Computed values

hexagonal Zr5Ge3 (P6_3/mcm, hexagonal) was studied in SCAN, where its heat of formation equals -0.90 eV atom⁻¹.
Within DFT-r2SCAN, delafossite CuInO2 (R-3m) (remark: the highest polar mode's) is found to have a zone-centre transverse optical phonon frequency of 624 1/cm.
Within SCAN, jeppeite (K2Ti6O13) (C2/m, monoclinic) is found to have an a of 15.572 Å, a b of 3.779 Å, a c of 9.126 Å and a lattice angle β of 99.84 °.
monoclinic K3SmAs2S8 (C2/c, monoclinic) was studied in RPBE, where its heat of formation equals -0.89 eV atom⁻¹.
Within BEEF-vdW, Reuss's bound, as under hydrostatic pressure, rhombohedral K2Mg(CO3)2 (R-3m, rhombohedral) is found to have a bulk modulus of 45 GPa. When K2Mg(CO3)2 (R-3m) is measured, the bulk modulus is 57 GPa (single crystal, synchrotron single-crystal XRD in a diamond-anvil cell).
rock-salt RbCl (Fm-3m) was studied in HSE06+D3, where its zone-centre transverse optical phonon frequency equals 126 1/cm. Experiment gives it a zone-centre TO phonon of 118 cm⁻¹ (single crystal, far-infrared absorption).
Within r2SCANh, A15 Nb3Sn (Pm-3n) is found to have an a of 5.293 Å. Experiment gives it a = 5.291 Å (beta-W type, constant across 50-90 at.% Nb samples).
Within HSE06+D3, orthorhombic Ba2YGaTe5 (Cmc2_1, orthorhombic) is found to have a computed direct band gap of 1.00 eV. When it is measured, the band gap is 1.08 eV (powder, diffuse reflectance).
Within r2SCANh, L12 Mn3Ir (Pm-3m) is found to have a mean atomic volume of 14.6 Å³/atom.
Within DFT-PBEsol, monoclinic KEuGeS4 (P2_1, monoclinic) is found to have a net spin moment of 0.86 μ_B/atom.
monoclinic Zn2MoO4(SeO3) (P2_1, monoclinic) was studied in vdW-DF2, where its heat of formation equals -1.70 eV atom⁻¹.
1T-ZrS2 (P-3m1) was studied in HSEsol (remark: the highest polar mode's), where its zone-centre transverse optical phonon frequency equals 342 1/cm.